DFT results

| Compound | Space group | System | Functional | Remark | Result | expt. |
|---|---|---|---|---|---|---|
| simple cubic As | - | - | rev-vdW-DF2 | - | volume 20.2 Å³ per atom | As (R-3m): volume = 21.52 Å³/atom (299 K, diffraction) |
| Nb3Co2PtSi3 | P3m1 | - | r²SCAN | - | density 7.853 g/cm³; mean distance to the nearest neighbour 2.454 Å; lattice constant a 3.949 Å; lattice constant c 10.58 Å; mean distance from the Pt site to its 8 nearest neighbours 2.562 Å | - |
| LaOsAl4 | Pmma | under biaxial strain of +2.4% in the (010) plane, other dimensions fixed | HSE | - | density of states within about 0.4 eV of the Fermi level 0.317 states/eV per atom | - |
| In5AlGa2PAs7 | Pm | -4.5% isotropic strain within the (100) plane | evGW@r2SCAN | - | computed band gap 0.84 eV | - |
| HgInGa4Se8 | P-42m | - | r²SCAN | - | volume 26.7 Å³ per atom | - |
| CuTl5 | P4/mmm | - | r²SCAN | - | volume 26.3 Å³ per atom | - |
| V3PtB4 | Pmmm | -1.5% isotropic strain within the (001) plane | PET-OMAD-S (machine-learned potential) | - | energy relative to the unstrained cell 4.910 meV/atom; mean in-plane stress, positive in tension -5.705 GPa | - |
| KCN | Cc | external pressure of 1 GPa | HSE | - | computed band gap 6.76 eV | - |
| PbAu2GeO4 | I222 | - | MACE-MPA-0 (machine-learned potential) | without LO-TO splitting | highest zone-center phonon frequency 603 cm⁻¹ | - |
| CdMg5 | P-62m | - | PET-MAD-S 1.6 (machine-learned potential) | - | volume 21.9 Å³ per atom | - |
| Cu2SiP2 | I-42d | - | GGA-PBEsol | - | formation energy -0.12 eV per atom | - |
| Cd3Se2Te | P31m | - | GGA-PBEsol | - | volume 30.2 Å³ per atom | - |
| AgCNO | Pnnm | - | GGA-PBEsol | - | mean electron effective mass 0.81 electron masses | - |
| GeSi5 | P3m1 | -1.2% uniaxial deformation along [11-20] | GFN1-xTB (tight binding) | - | energy relative to the unstrained cell 1.256 meV/atom; uniaxial stress, positive in tension -1.503 GPa | - |
| Sc4ZrN5 | I4/m | - | r2SCAN+SOC | - | volume 11.5 Å³ per atom | - |
| Ag2LaYS4 | I-4m2 | - | MVS | - | mean electron effective mass 0.31 electron masses | - |